We ran HSE06@PBE on a (010)-oriented monoclinic ordered Ga0.5Al1.5S3 surface (Cm) (7.2 Å thick film) and found that its E_vac − E_CBM is 4.00 eV.
We ran LDA on a La dopant on a Ba site in double perovskite Ba2ScNbO6 (1 in every 6 substituted) and found that its substitution energy is -0.14 eV.
We ran LDA on a sheet of graphite (C) (P63/mmc) (5 layers) (remark: doubtful: differences from other cells or methods may come from unequal k-meshes, smearings or other settings) and found that its energy of cleavage is 0.22 J/m2.
We ran r2SCAN on a (11-20)-oriented trigonal Mg3Bi2 surface (4.7 Å thick film) and found that its surface energy σ is 0.40 J/m2.
When orthorhombic Ti3Ni3Cd2Si (Amm2) is calculated with PBEsol, the ΔH_f is -0.36 eV per atom.
When cubic LiAg3Cl4 (Pm-3m) is calculated with PW91, the E_mix (ref. LiCl and AgCl, both Fm-3m) is 19.80 meV per atom.
We ran SevenNet-l3i5 (machine-learned potential) on tetragonal ordered Ge0.1Si0.9 (I-4m2) and found that its elastic modulus C44 is 54.46 GPa, its Hill-averaged Poisson ratio is 0.279 and its Vickers hardness H_V from an empirical formula is 7.005 GPa.
When a neutral missing Cr atom in rhombohedral CrCl3 (supercell of 32 atoms) is calculated with rVV10 (remark: doubtful), the total magnetization of the cell is 0.397 Bohr magnetons and the maximum atom-resolved spin moment is 2.546 Bohr magnetons.
When trigonal Pt2SSe2Te (P3m1) is calculated with rev-vdW-DF2 (remark: doubtful), the mean density of states in a window of roughly ±0.4 eV centred on E_F is 0.278 states/eV per atom.
We ran LDA on hexagonal MgFeB4 (P6/mmm) and found that its mean density of states in a window of roughly ±0.4 eV centred on E_F is 0.516 states/eV per atom, its spin polarisation of the electronic states near the Fermi level is -25.38 % and its maximum atom-resolved spin moment is 1.791 Bohr magnetons.
When hexagonal Ge3C (P-6m2) is calculated with PET-OMat-S (machine-learned potential) (remark: without LO-TO splitting), the highest-frequency Γ mode without LO–TO splitting is 730 cm^-1.
When Mg substituting for Li (next to 2 Br and 4 Cl) in Li2ClBr (P4/mmm) (1 in 16) is calculated with PBEsol (remark: doubtful: it includes the strain energy of another functional's geometry), the substitution energy is 2.79 eV.
When triclinic Sc6YGaN8 (P-1) is calculated with LDA (remark: doubtful: it includes the strain energy of another functional's geometry), the ΔH_f is -2.22 eV per atom.
We ran HSE06@PBE on a neutral missing S atom (site 2 of 4) in orthorhombic ordered Mo0.75W0.25S2 (Imm2) (supercell of 24 atoms) and found that its calculated width of the largest electronic gap close to E_F is 0.713 eV and its calculated energy gap between occupied and unoccupied states is 0.713 eV.
When rhombohedral Bi2Te3 (R-3m) is calculated with PBE+D3(BJ), the cell volume per atom is 33.6 Å^3/atom. Measurements on Bi2Te3 (R-3m) find a volume of 33.87 Å³/atom (diffraction).
When a Ge dopant on a Si site in full-Heusler Co2FeSi (25% Ge-doped) is calculated with PBEsol (remark: doubtful), the mean density of states in a window of roughly ±0.4 eV centred on E_F is 0.804 states/eV per atom and the spin polarisation of the electronic states near the Fermi level is -50.79 %.